Calculated properties

compound & space group & method & volume [Å³/atom] & lab value \\
\hline
hexagonal In1 Se2 Tl1 Y4 & #187 & DFT (r2SCAN) & 26.9 & - \\
monoclinic N2 Na1 Ta1 & #13 & DFT (r2SCAN) & 11.9 & - \\
monoclinic Al2Se3 (aluminum selenide) & #9 & DFT (r2SCAN) & 25.2 & volume = 24.63 Å³/atom (diffraction) \\
tetragonal Bi2 Ni1 Ti4 & #140 & DFT (r2SCAN) & 19.4 & - \\